## PtTiTe3S in P3m1, on the lattice of PtPdTe3S
r²SCAN+SOC results
calculated band gap: 0.00 eV

## Pb3CdTe4 in Pmmm, -2% biaxial strain parallel to (001)
PBEsol results
calculated band gap: 0.00 eV

## 1T-PdSe2, at 4 gigapascals
vdW-DF-C09 results
calculated band gap: 0.00 eV
measured: PdSe2 (layered pentagonal, Pbca) at ambient pressure: band gap 0.5 eV (optical transmission and reflection)

## ordered Mg0.75Zn0.25O in Pm-3m, -1.5% uniaxial deformation along [111]
mTASK results
calculated band gap: 4.06 eV

## PbCdSn2Se4 in P2/m, +1.5% uniaxial strain along [100]
LDA results
calculated band gap: 0.00 eV

## TaRu2Al in I-4m2
r²SCAN+rVV10 results
calculated band gap: 0.00 eV

## TaRh2 in Cmcm
MS-B86bl results
calculated band gap: 0.00 eV

## ordered In0.25Al0.75As0.75Sb0.25 in P3m1
HSE06 results
calculated band gap: 1.08 eV